First-principles data

Within PBE, ordered Mg0.2Zn0.8S(11-20) (R3m) (3.9 Å thick) is found to have a surface energy of 0.33 J m⁻².
Within MACE-MPA-0 (machine-learned potential), the neutral lithium interstitial (Li_{i}) in Al4CdMgO8 (F-43m) (28-atom supercell, referenced to the pure elements) is found to have a ΔE_f of 2.16 eV.
Within SevenNet-l3i5 (machine-learned potential), Mg2SnO4 (Pbam) is found to have a V/N of 11.5 Å3/atom.
A tin atom occupying a bismuth lattice site (Sn_{Bi}) in BiSbS2I2 (Pmc21) (1 of 4 replaced) was studied in PET-OMat-S+D3(BJ) (machine-learned potential), where its substitution energy E_sub equals 0.12 eV.
A neutral sulfur vacancy defect (Vac_{S}) (next to 2 Ge and 1 Sn) in SnGeSSe (Pm) (32-atom supercell, referenced to the pure elements) was studied in r2SCAN+rVV10, where its ΔE_f equals 2.52 eV.
Within PBEsol, Pb2AuCu3Zr3 (P-62m) is found to have a ΔE_f of -0.20 eV/atom.
In the lab, Al0.5In0.5N (alloy, wurtzite, P63mc) shows an optical gap of 2.56 eV (film, sputtered on sapphire, degenerate n-type 10^20-10^21 cm-3, Burstein-Moss shifted). ordered Al0.5In0.5N (Cm) was studied in PBE, where its calculated band gap equals 1.11 eV.
Within PBE, Cu3AlSc4 (Im-3m) is found to have a mass per unit volume of 4.589 g cm⁻³, a mean nearest-neighbour distance of 2.858 Å, a length of lattice vector a of 6.601 Å, a mean Cu–neighbor distance (8 nearest neighbors) of 2.858 Å and a mean Al–neighbor distance (8 nearest neighbors) of 2.858 Å.
Within PBE, B2AsBi (P-4m2) is found to have a V/N of 17.2 Å3/atom.
Si6Sn5Ge (Cm) was studied in r2SCAN, where its m_h* (harmonic average over directions) equals 0.121 m_e.
A sheet of alpha-PtO2 (P-3m1) (4 layers) was studied in PBEsol, where its m_h* (harmonic average over directions) equals 1.892 m_e.
NbZr2HfN4 (P-6m2) was studied in MACE-MPA-0 (machine-learned potential), where its V/N equals 11.6 Å3/atom.
Within LDA, a boron atom occupying a silicon lattice site (B_{Si}) (site 1 of 8) in Si8C7Ge (Pm) (1 of 16 replaced) is found to have a near-Fermi-level density of states (DOS, window half-width ≈ 0.4 eV) of 0.014 states/eV per atom.
A silver atom occupying a copper lattice site (Ag_{Cu}) in CuAuYLaO4 (P-6m2) (1 of 6 replaced) was studied in r2SCAN, where its substitution energy E_sub equals 0.62 eV.
Al4GaAs4Sb (R3m) was studied in PET-MAD-S 1.6 (machine-learned potential) (remark: without LO-TO splitting), where its ω_max(Γ) equals 380 cm^-1.
A neutral yttrium vacancy defect (Vac_{Y}) in InScYN3 (P3m1) (24-atom supercell, referenced to the pure elements) was studied in MS2 (remark: doubtful: it includes the strain energy of another functional's geometry), where its ΔE_f equals 8.54 eV.
Within revPBE, PbSnZr2Ba4O12 (I4/mmm) is found to have an energy relative to the composition-weighted average of Ba2ZrPbO6 and Ba2ZrSnO6 in their P4/mmm forms of -1.102 meV/atom.
Within r2SCAN, Zn2CaAsSb(11-20) (P3m1) (4.3 Å thick) is found to have an electron affinity of 2.98 eV.
Within r2SCAN, Ni2Pd4Si3 (Amm2) is found to have a near-Fermi-level density of states (DOS, window half-width ≈ 0.2 eV) of 0.222 states/eV per atom.
Within WC, TaCsTe3(10-10) (P63/mmc) (20.7 Å thick) is found to have an electron work function of 3.62 eV.
Within PBE+D3(BJ), sodium tetrachlorobismuthate (C2/m) is found to have a ΔE_f of -1.38 eV/atom.
CrTi2Zr2N5(010) (Immm) (6.5 Å thick) was studied in PBEsol, where its near-Fermi-level density of states (DOS, window half-width ≈ 0.2 eV) equals 0.401 states/eV per atom, its DOS spin polarization near E_F equals 14.64 % and its largest on-site spin moment equals 2.528 Bohr magnetons.
A 2D sheet of Sn2HfS6 (C2/m) (2 ML) was studied in PBE+D3(BJ), where its electron band mass equals 0.61 m_e.
A sheet of NbSe2 (P63/mmc) (1 layer) was studied in PBE, where its near-Fermi-level density of states (DOS, window half-width ≈ 0.2 eV) equals 0.872 states/eV per atom.
nevskite (bismuth monoselenide) (P-3m1) was studied in HSEsol, where its calculated energy separation between the highest filled and lowest empty states equals 0.186 eV.
Within r2SCAN, GaAl3In2Y2O12 (R3) (remark: doubtful: it includes the strain energy of another functional's geometry) is found to have an energy relative to the composition-weighted average of YInGa2O6 and YInAl2O6 in their R3 forms of -1.086 meV/atom.
In experiments on bulk SrTe (Fm-3m), the smallest direct gap is 3.6 eV (optical spectroscopy). rock-salt strontium monotelluride(110) (9.5 Å thick) was studied in HSE06+D3(BJ), where its calculated band gap equals 2.51 eV.
Within MS2, a phosphorus atom occupying a selenium lattice site (P_{Se}) (site 1 of 4) in SiSSe (P1) (dopant: P, 25%) is found to have a total spin magnetic moment of the cell of 1 Bohr magnetons and a largest on-site spin moment of 0.270 Bohr magnetons.
Na3LiSb2Nb2O12 (R3) was studied in PBE0 (remark: doubtful: it includes the strain energy of another functional's geometry), where its energy relative to the composition-weighted average of Li2SbNbO6 and Na2SbNbO6 in their R3 forms equals 16.48 meV/atom.
A niobium atom occupying a tungsten lattice site (Nb_{W}) in C14 Ni3W2Si (dopant: Nb, 25%) was studied in PBE, where its length of lattice vector a equals 4.775 Å, its cell length c equals 7.594 Å, its average nearest-neighbor distance at the 16-coordinate dopant site equals 2.813 Å and its ΔV/V (per-atom volumes) equals 1.671 %.
A magnesium atom occupying a lead lattice site (Mg_{Pb}) in PbGa4Si (R3m) (1 of 4 replaced) was studied in PBEsol, where its near-Fermi-level density of states (DOS, window half-width ≈ 0.4 eV) equals 0.408 states/eV per atom.
ordered Mg0.5Cd0.5Te(11-20) (R3m) (9.3 Å thick) was studied in PBE, where its mean nearest-neighbour distance equals 2.780 Å, its slab thickness between the outermost nuclei equals 7.470 Å and its shortest interatomic distance equals 2.759 Å.